Computed values

Experiment gives Mo2N (phase not stated) a bulk modulus of 301 GPa.
Task: estimate the rev-vdW-DF2 result for Mo2N (I41/amd).
Answer: bulk modulus 310 GPa

Measurements on BeSiN2 (Pna21) find a volume of 8.36 Å³/atom (diffraction).
Q: What does LAK give for orthorhombic beryllium silicon nitride?
A: The volume is 8.4 Å³ per atom.

Task: estimate the vdW-DF2 result for Co3Al2Si3O12 (Ia-3d).
Answer: bulk modulus 156 GPa

Q: What does B3LYP give for wolframite-type nickel tungsten oxide?
A: The electronic permittivity is 5.01.

Task: estimate the HSE06+D3 result for Li3NiCoMnO6 (C2, monoclinic).
Answer: volume 8.0 Å³ per atom

Task: estimate the SCAN result for Ba3InS4Cl (I4/mcm, tetragonal).
Answer: formation energy -2.11 eV per atom

Task: estimate the optB86b-vdW result for CuAs2O4 (P42/mbc).
Answer: theoretical least direct gap 1.11 eV

Measurements on CsInCl3 (I4/m) find an optical gap of 2.9 eV (charge-ordered distorted double perovskite, 300 K, optical absorbance in diamond anvil cell).
Task: estimate the BEEF-vdW result for CsInCl3 (I4/m, tetragonal).
Answer: theoretical band gap 2.25 eV

Task: estimate the DFT (PBE) result for filled skutterudite CeRu4Sb12.
Answer: volume 24.2 Å³ per atom

In experiments on PtS (P42/mmc), the band gap is 0.64 eV (thermal gap).
Task: estimate the mTASK result for cooperite (platinous sulfide) (geometry optimized with r2SCAN).
Answer: theoretical band gap 1.16 eV

Experiment gives LiCl (Fm-3m) a highest zone-centre phonon of 201 cm⁻¹ (film, far-infrared transmission).
Q: What does r2SCAN+rVV10 give for B1 lithium chloride (remark: without LO-TO splitting)?
A: The highest zone-center phonon is 208 cm⁻¹.

As measured, YbS (Fm-3m) has a formation enthalpy of -97.9 kcal/mol (298 K).
Q: What does BEEF-vdW give for rock-salt ytterbium(II) sulfide (Fm-3m, cubic)?
A: The formation energy is -2.13 eV per atom.

Measurements on KFeO2 (Pbca) find a volume of 15.55 Å³/atom (diffraction).
Q: What does r2SCAN+rVV10 give for KFeO2 (Pbca)?
A: The volume is 15.2 Å³ per atom.

Q: What does optB86b-vdW give for VAu2 (Cmcm, orthorhombic) (remark: in its own antiferromagnetic order)?
A: The magnetic moment is 0.00 μB per atom.

As measured, PbTiO3 (P4mm) has a formation enthalpy of -1198.7 kJ/mol (macedonite, 298.15 K).
Task: estimate the HSE06+D3 result for tetragonal lead(II) titanate (P4mm, tetragonal).
Answer: formation energy -2.40 eV per atom

Task: estimate the HSE06 hybrid DFT result for double perovskite Ba2YbTaO6 (geometry optimized at the r²SCAN+rVV10 level) (remark: on the structure from r²SCAN+rVV10).
Answer: electronic permittivity 4.12

As measured, V2AlC (P63/mmc) has a longitudinal speed of sound of 7.989 km/s (polycrystal, ultrasonic speeds of sound), a transverse speed of sound of 4913 m/s (211 MAX phase) and a Debye temperature of 696 K (polycrystal, from elastic constants, ultrasonic speeds of sound).
Q: What does DFT (PBE) give for V2AlC MAX phase (P63/mmc)?
A: The longitudinal speed of sound is 8.47 km/s, the transverse speed of sound is 5.22 km/s and the Debye temperature is 748 K.

Measurements on SrMgF4 (P21) find a volume of 13.20 Å³/atom (150 K, diffraction).
Q: What does RPBE give for SrMgF4 (P21)?
A: The volume is 14.9 Å³ per atom.

Q: What does RPBE give for EuWO4 (I41/a) (remark: of the electrons alone, at long wavelengths)?
A: The refractive index is 2.78 and the birefringence is 0.164.

In experiments on CuInS2 (I-42d), the formation enthalpy is -221.7 kJ/mol.
Q: What does BEEF-vdW give for roquesite (copper indium disulfide)?
A: The formation energy is -0.50 eV per atom.

Q: What does r2SCAN meta-GGA give for monoclinic boron trisulfide (P21/c, monoclinic)?
A: The lattice constant a is 4.155 Å, the lattice constant b is 10.823 Å, the lattice constant c is 19.059 Å and the cell angle β is 96.42 degrees.

Measurements on GeSe (Pnma) find a volume of 22.57 Å³/atom (diffraction).
Task: estimate the MACE-MPA-0 (a learned potential that was trained on PBE), at its own relaxed structure and not DFT's result for orthorhombic germanium(II) selenide.
Answer: volume 24.4 Å³ per atom

Task: estimate the G0W0@r2SCAN result for Sr2Bi2O5 (Pnma) (on the r2SCAN structure).
Answer: theoretical band gap 3.98 eV

Experimentally, CsSbS2 (P21/c) has a volume of 32.64 Å³/atom (diffraction).
Task: estimate the PBE0 result for CsSbS2 (P21/c, monoclinic).
Answer: volume 34.5 Å³ per atom

Task: estimate the HSE06, corrected for spin-orbit coupling result for cubic rubidium hexabromotellurate(IV).
Answer: formation energy -1.11 eV per atom

Task: estimate the DFT (PBEsol) result for rutile SnO2 (P42/mnm) (remark: the highest of several in any direction).
Answer: LO phonon at Γ 710 cm⁻¹

Experiment gives Ge3N4 (Fd-3m) a bulk modulus of 322 GPa (laser ultrasonics).
Q: What does PBE+D3 give for cubic spinel trigermanium tetranitride?
A: The bulk modulus is 225 GPa.

In the lab, Cs2Cd3Te4 (Ibam) shows a = 6.667, b = 13.01, c = 15.39 Å (diffraction, on the paper's own axes).
Task: estimate the optB88-vdW result for Cs2Cd3Te4 (Ibam, orthorhombic).
Answer: lattice constant a 6.780 Å, lattice constant b 13.243 Å and lattice constant c 15.504 Å

In the lab, Co2TiGa (Fm-3m) shows a volume of 12.47 Å³/atom (diffraction).
Q: What does rVV10 give for Co2TiGa (Fm-3m)?
A: The volume is 12.6 Å³ per atom.

Task: estimate the BEEF-vdW result for half-Heusler titanium cobalt antimonide.
Answer: spin moment of Ti 0.00 μB and spin moment of Co 0.00 μB

Q: What does r2SCAN+rVV10 give for half-Heusler MnIrSn?
A: The formation energy is -0.32 eV per atom.

Task: estimate the r2SCAN meta-GGA result for geversite (platinum diantimonide).
Answer: cohesive energy 4.10 eV per atom